CdZnSSe in P3m1, at 1 GPa by LDA (remark: without LO-TO splitting) -> highest Γ-point phonon frequency 352 1/cm
ordered W$_{0.5}$Mo$_{0.5}$ in No. 65 by EAM (force field) -> isotropic shear modulus μ (Hill approximation) 140.0 GPa, VRH-averaged elastic modulus E 362.2 GPa, energy relative to the CsCl-type phase -11.30 meV atom⁻¹, polycrystalline Poisson's ratio ν (Hill average) 0.293, polycrystalline longitudinal sound velocity 5.715 km s⁻¹, polycrystalline transverse sound velocity 3.091 km s⁻¹
CuInClBr in Amm2 by rev-vdW-DF2 -> E$_{form}$ -0.57 eV per atom
CoFe intermetallic in No. 166 by EAM (force field) -> volume 11.3 Å³ per atom; vs expt.: CoFe (Pm-3m): volume = 11.66 Å³/atom (diffraction)
HfO2 in P42/nmc, +3% biaxial strain in the (001) plane, other dimensions held by PBE0@PBE -> theoretical band-gap energy 6.81 eV; vs expt.: unstrained HfO2 (monoclinic, P21/c): band gap = 5.7 eV
Ti7C3N4 in R3m, -1.5% biaxial strain in the (11-20) plane by PET-MAD-S 1.6 (machine-learned potential) -> volume 9.6 Å³ per atom
HfSiCSn in No. 156 by PET-OMat-S (machine-learned potential) -> volume 18.2 Å³ per atom
aluminium nitride, uniaxially strained by -2.4% along [11$\bar{2}$0], zero transverse strain by r2SCAN+D3(BJ) -> reciprocal of the direction-averaged inverse hole effective mass 0.757 m0